Computed values

wurtz-stannite Ag₂CdSiS₄
functional: G₀W₀@r2SCAN
minimum direct G0W0 band gap (r2SCAN starting point): 2.38 eV
offset of the smallest direct gap above the band gap in G0W0 starting from r2SCAN: 0.00 eV
experimental value: band gap 2.56 eV (powder, diffuse reflectance)

CrSe2 [P-3m1]
functional: r2SCAN
density: 5.57 g/cc
E_coh: 3.49 eV atom⁻¹
DOS(EF): 0.509 per eV per atom

Sr₃Ni₄Zn₄ [Immm]
functional: r2SCAN
volume: 18.9 A^3/atom

NaLaO₂ (sodium lanthanum oxide) [I4₁/amd]
functional: HSE06
Young's modulus E from the HSE06 hybrid functional: 101 GPa
shear elastic modulus: 38 GPa
B: 90 GPa
Debye temperature θD: 367 K

Pr₄CuS₃ [I4/mmm]
functional: r2SCAN
remark: 4f levels left out
calculated VBM–CBM gap: 0.00 eV

Zr₂MoO₆ [P-1]
functional: r2SCAN+U
formation energy: -3.17 eV atom⁻¹

MnFe2Ga3 [C2/m], (11-2) surface
functional: r2SCAN
work function: 4.59 eV

SrBeF₄ (strontium fluoroberyllate) [P2₁/c]
functional: the RPA on formation and cohesion (on r2SCAN's orbitals)
RPA cohesive energy: 5.15 eV atom⁻¹
ΔEf^RPA: -3.88 eV atom⁻¹

ilmenite AgSbO3 [R-3], (0001) surface
functional: r2SCAN
IP: 5.60 eV

LuNiGa [Pnma], (101) facet, spin-paired calculation
functional: r2SCAN
surface energy σ: 1.34 J m⁻²

Mn₅SiC [Cmcm]
functional: r2SCAN
incompressibility: 133 GPa

cubic titanium monoxide
functional: r2SCAN
incompressibility: 186 GPa

BaCd₂Cl₆ [P-31m]
functional: r2SCAN+rVV10
incompressibility: 32 GPa

BaLaAgS3 [Pnma], (101) surface
functional: r2SCAN+rVV10
IP: 5.16 eV

LaMnB [P4/nmm], (001) surface
functional: r2SCAN
work function: 3.07 eV

Na2CuAs [Cmcm]
functional: r2SCAN+rVV10
magnetic moment: 0.00 μB/atom

Cu2InGaTe4 [I-4]
functional: r2SCAN
shear elastic modulus: 25 GPa
tensile modulus: 64 GPa

V₄Mn₃Os [Pmmm], spin-paired calculation
functional: r2SCAN
calculated VBM–CBM gap: 0.00 eV

Cu₂GaAlTe₄ [I-4]
functional: r2SCAN
formation energy: -0.38 eV atom⁻¹

Rb2HgSnSe4 [I-42m], (110) surface
functional: r2SCAN
remark: may be polar
surface energy σ: 0.69 J m⁻²

K₂Ni₃F₈ [C2/m]
functional: r2SCAN
incompressibility: 52 GPa

wurtzite magnesium telluride [P6₃mc], type: NiAs
functional: r2SCAN+rVV10
ΔE (NiAs-type phase − this phase): 23 meV per atom

Ti₂Fe₄Al₃ [P-3m1]
functional: r2SCAN
volume: 12.6 A^3/atom

La3RuIn [Pm-3m]
functional: r2SCAN
formation energy: -0.42 eV atom⁻¹

ZnB₄O₇ (zinc tetraborate) [Cmcm]
functional: r2SCAN
volume: 7.5 A^3/atom

Ba₂CaSi₄P₆ [P2₁/m], spin-paired calculation
functional: r2SCAN
density: 3.37 g/cc
E_coh: 4.26 eV atom⁻¹

delafossite YCuO₂ [R-3m]
functional: r2SCAN
V_avg (vs. Li, lower cutoff 1.5 V): 2.25 V
Li storage capacity down to 1.5 V: 145 mAh/g
volume change on Li uptake down to 1.5 V: -1 %
theoretical Cu redox share of the capacity, assuming full reduction: 100 %

Ba₃SrN₂F₂ [Cm]
functional: AFQMC on the volume (with the RPA's size correction)
equilibrium volume V0 from auxiliary-field QMC: 21.66 A^3/atom
auxiliary-field quantum Monte Carlo correction to the volume: -0.9 %
bulk modulus K calculated with AFQMC: 51 GPa

NiRh₃ [I4/mmm]
functional: r2SCAN
incompressibility: 257 GPa

Tl2GeS3 [P-1]
functional: HSE06
calculated min. direct gap: 2.43 eV

NaCl-type potassium bromide
functional: r2SCAN+rVV10
shear elastic modulus: 9 GPa
tensile modulus: 24 GPa
experimental value: shear modulus 7.94 GPa (rock salt, 293 K, Hill average of single-crystal constants, resonance), Young's modulus 26.9 GPa (cubic, single crystal)

LiSr2Nb3O10 [I-4m2]
functional: HSE06
formation energy: -2.88 eV atom⁻¹